Calculated properties

At the PBEsol level, Cd2Si2P3Sb in C2, monoclinic (lattice parameters set to Cd2Si2P3As values) (remark: doubtful) shows an εs of 14.6.
According to LDA, rutile GeO2 in P42/mnm (+2% uniaxial strain along [110]) has an εs of 14.3. In experiments on unstrained GeO2 (P42/mnm), the static permittivity is 14.5 (single crystal, in the basal plane, infrared reflectance).
At the PBEsol level, SrAl2Te2Se2 in Pnc2, orthorhombic shows an εs of 11.2.
According to r2SCAN, LaCuSnS3 in P21/m, monoclinic ((001) plane strained biaxially by +2%) (remark: doubtful: it relaxed to a cell whose proportions differ from the given one's by over 8%) has an εs of 18.1.